Calculated properties

evGW0 predicts that delta-PbCsI3 (structure relaxed with r2SCAN+rVV10) has a calculated E_g^dir of 4.20 eV. B3LYP gives B2 AgMg an a of 3.359 Å. In experiments on it, a = 3.31 Å (β, cP2). r2SCANh predicts that orthorhombic BaV2O6·H2O in No. 19 (single point on the r2SCAN geometry) has a calculated energy band gap of 4.41 eV. PBE0 gives argyrodite-type Ag8SiS6 in No. 33 an a of 15.148 Å, a unit cell dimension b of 7.535 Å and a unit-cell parameter c of 10.645 Å. When Ag8SiS6 (Pna21) is measured, a = 15.058, b = 7.436, c = 10.541 Å (298 K, powder XRD, on the paper's own axes).